At the HSE06+D3 level, A15 Ti3Ir shows a lattice constant a of 4.906 Å. When it is measured, a = 5.012 Å (experimental value quoted from ICSD 641115).
At the HSE06 level, IrSb3 in Im-3 shows a lattice constant a of 9.276 Å. When it is measured, a = 9.256 Å (skutterudite).
According to optB86b-vdW, pyrite-type OsSe2 has a lattice constant a of 5.993 Å. When OsSe2 (Pa-3) is measured, a = 5.93 Å (C2 (pyrite type)).
According to vdW-DF2, high-temperature Ru2Ge3 has a lattice constant a of 5.956 Å and a lattice constant c of 9.763 Å. Measurements on it find a = 5.67, c = 9.184 Å (diffraction).
According to r²SCAN, C1 Cs1 N1 S1 in Pnma has a lattice constant a of 8.044 Å, a lattice constant b of 6.309 Å and a lattice constant c of 8.417 Å. As measured, C1 Cs1 N1 S1 (Pnma) has a = 7.978, b = 6.332, c = 8.332 Å (diffraction, on the paper's own axes).
According to PBEsol, Al1 Ge1 Na1 in P4/nmm has a lattice constant a of 4.141 Å and a lattice constant c of 7.359 Å. Experiment gives Al1 Ge1 Na1 (P4/nmm) a = 4.163, c = 7.415 Å (anti-PbFCl type, single crystal, single-crystal XRD).
According to revTPSS, CsCl-type ScIr has a lattice constant a of 3.196 Å. Measurements on ScIr (Pm-3m) find a = 3.205 Å (CsCl type).
At the B3LYP level, Ru2 Si2 U1 in I4/mmm shows a lattice constant a of 4.221 Å and a lattice constant c of 9.653 Å. In the lab, it shows a = 4.129, c = 9.575 Å (diffraction).